Simulation summary

At the GLLB-SC level, Cs2SnICl5 in I4mm, tetragonal (biaxial ε_∥ = +3%, (100) plane) shows a harmonic average of the effective mass of holes over crystal directions of 1.538 m0.

At the DFT-PBE level, MnGeO4 in Cmmm, orthorhombic shows a harmonic average of the effective mass of holes over crystal directions of 1.644 m0 and a maximum local spin moment of 2.614 μ_B.

At the DFT-PBE level, HInO2 in Pmn21 (-3.6% biaxial strain in the (001) plane) (remark: doubtful) shows a harmonic average of the effective mass of holes over crystal directions of 1.519 m0.

At the DFT (LDA) level, Sc2LuAlO6 in P-6m2 (at 16 GPa) shows a harmonic average of the effective mass of holes over crystal directions of 1.489 m0.

At the PBE+D3(BJ) level, ordered GaSe0.875S0.125 in P3m1, trigonal (-3.6% (0001) biaxial strain, out-of-plane dimension fixed) shows a harmonic average of the effective mass of holes over crystal directions of 0.288 m0 and a mean in-plane normal stress in the tension-positive convention of -5.126 GPa.

According to DFT-PBEsol, Al2B3N5 in C2, monoclinic (biaxial ε_∥ = +3%, (001) plane) has a harmonic average of the effective mass of holes over crystal directions of 0.658 m0, a ΔE vs. the undeformed cell of 22.77 meV atom⁻¹ and a mean in-plane normal stress in the tension-positive convention of 15.88 GPa.

According to DFT-PBEsol, ordered Hf0.5Ti0.5O2 in Pmn2_1, orthorhombic (+3% uniaxial deformation along [010], cell otherwise fixed) (remark: doubtful) has a harmonic average of the effective mass of holes over crystal directions of 3.810 m0.

At the DFT-PBE level, LiNaTa2O6 in R3 shows a harmonic average of the effective mass of holes over crystal directions of 2.788 m0.

At the mBJ level, W2MoO9 in Cmmm, orthorhombic (under +2.25% shear between [100] and [010]) (remark: doubtful) shows a harmonic average of the effective mass of holes over crystal directions of 2.017 m0.

As measured, Mg2Ge (Fm-3m) at ambient pressure has a hole mass of 0.31 m_e (quoted in a review). As measured, Mg2Ge (cubic, Fm-3m) at ambient pressure has a melting point of 1115 °C, or 1388 K. At the DFT-r2SCAN level, cubic Mg2Ge (at 2 GPa) shows a harmonic average of the effective mass of holes over crystal directions of 0.212 m0 and a temperature of fusion (T_fus) of 1515 K.

At the DFT-PBEsol level, ordered AlP0.4As0.6 in Imm2, orthorhombic shows a harmonic average of the effective mass of holes over crystal directions of 0.395 m0.

According to DFT (LDA), LiInS2 in P3m1, trigonal has a harmonic average of the effective mass of holes over crystal directions of 0.720 m0, an isotropic shear modulus μ (Hill approximation) of 15.54 GPa, a Young's modulus (Voigt–Reuss–Hill average) of 41.46 GPa, an elastic constant C11 of 74.13 GPa and an elastic constant C12 of 38.75 GPa.